DFT results

formula & space group & system & theory & remark & result & lab value \\
\hline
zinc blende ZnSe & F$\bar{4}$3m, cubic & - & rev-vdW-DF2 & - & calculated band gap E$_{g}$ 1.01 eV & band gap 2.7 eV (p-type) \\
Hf$_{2}$V$_{2}$CN$_{2}$ & Imm2, orthorhombic & - & r2SCAN & - & formation energy per atom -1.09 eV per atom & - \\
zinc blende InSb & F$\bar{4}$3m, cubic & - & r2SCAN & - & average volume per atom 35.2 Å³ per atom & volume 34.12 Å³/atom (diffraction) \\
wurtzite MgSe & - & - & evGW0@PBEsol & - & calculated E$_{g}$^dir 4.359 eV & MgSe (zincblende, F-43m): band gap 4.0 eV \\
HfSnS$_{2}$Te$_{2}$ & P3m1, trigonal & +3% uniaxial strain along [11-20], other dimensions held & rVV10 & - & density of states within about 0.2 eV of the Fermi energy 0.290 states/eV per atom; energy relative to the unstrained structure 5.337 meV per atom; longitudinal stress in uniaxial tension (+) or compression (−) 2.097 GPa & - \\
CsNa2CuO2 & I4/mmm & - & PBEsol & - & formation energy per atom -1.11 eV per atom & - \\
Cr$_{2}$Ta$_{2}$C$_{3}$ & C2/m, monoclinic & - & HISS & without LO-TO splitting & top zone-centre optical mode 782 cm-1 & - \\
K$_{3}$H$_{2}$F & P$\bar{3}$m1, trigonal & - & evGW0@r²SCAN & - & calculated band gap E$_{g}$ 6.84 eV & - \\
AuAsS & Cm, monoclinic & - & TM & doubtful: it includes the strain energy of another functional's geometry & formation energy per atom 0.13 eV per atom & - \\
RbSr$_{2}$TaO$_{5}$ & Immm, orthorhombic & - & optB88-vdW & - & average volume per atom 16.2 Å³ per atom & - \\
B$_{5}$P$_{3}$Sb$_{2}$ & R3m, rhombohedral & +1% biaxial strain in the (0001) plane & r2SCAN & without LO-TO splitting & top zone-centre optical mode 789 cm-1 & - \\
ordered Ta$_{0.25}$Nb$_{0.75}$Se$_{2}$ & R3m, rhombohedral & - & HSE06+D3(BJ) & - & calculated band gap E$_{g}$ 0.00 eV & - \\